HSEsol run on SrPd₂Pt₂Ag [#44] finished: near-Fermi-level density of states (DOS, window half-width ≈ 0.2 eV) = 0.405 states/eV per atom
optB86b-vdW run on Ca2Cu2AsSb [P-6m2], -2.4% biaxial strain in the (10-10) plane finished: near-Fermi-level density of states (DOS, window half-width ≈ 0.2 eV) = 0.160 states/eV per atom
r2SCAN run on YScCu₂Ga₂ [#164] finished: near-Fermi-level density of states (DOS, window half-width ≈ 0.2 eV) = 0.382 states/eV per atom
r2SCAN+rVV10 run on K₂YRuO₆ [#225] finished: near-Fermi-level density of states (DOS, window half-width ≈ 0.2 eV) = 0.429 states/eV per atom
TPSS run on CdZrNi2 [P4/mmm] finished: near-Fermi-level density of states (DOS, window half-width ≈ 0.2 eV) = 0.713 states/eV per atom, Fermi-surface average of vF = 3.868 10⁵ m/s
optB88-vdW run on CsCl-type RuAl, +1.5% shear strain between [001] and [110] finished: near-Fermi-level density of states (DOS, window half-width ≈ 0.2 eV) = 0.815 states/eV per atom, Fermi-surface average of vF = 5.454 10⁵ m/s, E_strain = 1.098 meV/atom, shear stress τ = 1.720 GPa
LDA run on RhCu₂ [#227] (remark: doubtful: the run may have ended in a false, metastable or unconverged electronic or spin state) finished: near-Fermi-level density of states (DOS, window half-width ≈ 0.2 eV) = 1.484 states/eV per atom, highest spin moment of any atom = 0.006 μB
HISS run on full-Heusler MnCo₂Ge, at 10 GPa finished: near-Fermi-level density of states (DOS, window half-width ≈ 0.2 eV) = 0.487 states/eV per atom, degree of spin polarisation around EF = -42.43 %, highest spin moment of any atom = 3.749 μB [experimental value: MnCo2Ge (Fm-3m) at ambient pressure: ordered moment = 3.25 μB (for Mn, XMCD)]